tellurium(IV) oxide (TeO2) in No. 43 by PBEsol -> static dielectric constant 18.8 [lab value: TeO2 (P41212): static permittivity 23.44 (single crystal)]
Ni2CuSn in No. 139, -1% isotropic strain within the (001) plane by r2SCAN -> strain normal to the (001) plane 1.650 %
GeVTe3 in No. 148 by rVV10 -> net magnetic moment 0.40 μB per atom
Al3NP2 in No. 21 by r2SCAN -> formation energy -0.81 eV per atom
B2PAs in P-4m2 by PET-OMat-S (machine-learned potential) -> volume 12.8 Å³ per atom
Ca2SeF2 in No. 139 by r2SCAN -> mean electronic relative permittivity 3.952, long-wavelength refractive index (mean over directions) 1.988, birefringence (extraordinary less ordinary index) -0.224
SrAg2PbS4 in No. 121 by AM05 -> density of states within about 0.2 eV of the Fermi level 0.576 states/eV per atom
MoP in P-6m2 by r2SCAN+rVV10 -> density of states within about 0.2 eV of the Fermi level 0.370 states/eV per atom, mean Fermi velocity 6.448 10⁵ m/s, Drude plasma energy (mean over directions) 5.522 eV, Drude plasma energy (in the basal plane) 5.191 eV, Drude plasma energy (along c) 6.130 eV, resistivity times mean free path, ρλ (mean over directions) 11.48 10⁻¹⁶ Ω m²
V2Mo in No. 69 by PBEsol -> lowest optical phonon at the zone centre (negative if imaginary) 165.6 cm⁻¹, electron-phonon coupling constant λ 0.529, electrons' mean free path at 300 K 5.567 nm
VNbC2 in No. 187 by RPA@r2SCAN -> formation energy -0.32 eV per atom
SrSiN2 in No. 122 by PBEsol -> volume 13.0 Å³ per atom [lab value: SrSiN2 (P21/c): volume 13.71 Å³/atom (150 K, diffraction)]
Au2HgSiTe4 in I-42m by r2SCAN -> formation energy -0.07 eV per atom
ordered Sn0.3Si0.7 in No. 119 by HSE06 -> shear modulus (Hill average) 46.64 GPa, Young's modulus (Hill average) 116.2 GPa, elastic constant C11 140.3 GPa, elastic constant C12 37.52 GPa, elastic constant C13 50.54 GPa, elastic constant C33 127.6 GPa
CuAl2Se3I in No. 8 by PBEsol -> formation energy -0.68 eV per atom
Re2CoGa in No. 216, using the Mn2CoGa cell parameters by r2SCAN -> mean distance to the nearest neighbour 2.552 Å, mean distance from the Re site to its 8 nearest neighbours 2.552 Å
LaPd5Al2 in No. 139 by HSE06 (remark: without LO-TO splitting) -> highest zone-center phonon frequency 322 cm⁻¹
AlB2N3 in P3m1, at 3 GPa by AM05 -> computed smallest direct gap 3.989 eV
Sr2Co2GaGe in No. 99 by SevenNet-l3i5 (machine-learned potential) -> lowest optical phonon at the zone centre (negative if imaginary) 71.73 cm⁻¹
Sr2Au3Ge in No. 166, -0.75% isotropic strain within the (0001) plane by r2SCAN -> density of states within about 0.2 eV of the Fermi level 0.395 states/eV per atom, energy relative to the unstrained cell 0.974 meV/atom, mean in-plane stress, positive in tension -0.988 GPa
ScZrW4 in No. 216, -0.75% isotropic strain within the (111) plane by PET-OMAD-S (machine-learned potential) -> volume 17.9 Å³ per atom
ordered InSe0.5S0.5 in No. 8 by r2SCAN+D3(BJ) -> longest distance from Se to its first shell of neighbours 2.676 Å
B2 PdAl in No. 221, [110], [001] shear strain component = +3.38% by HSE06 -> density of states within about 0.2 eV of the Fermi level 0.256 states/eV per atom, mean Fermi velocity 12.67 10⁵ m/s, energy relative to the unstrained cell 3.346 meV/atom, shear stress 2.330 GPa
zincblende magnesium sulphide by HSE06 -> formation energy -1.57 eV per atom [lab value: MgS (niningerite, Fm-3m): formation enthalpy -345.7 kJ/mol, or -1.791 eV/atom (298.15 K)]
MgCu2GeSe4 in No. 121, -1.5% strain applied along the [001] axis by PBEsol (remark: doubtful: the gap is so narrow that the bands may be crossed or inverted) -> computed band gap 0.13 eV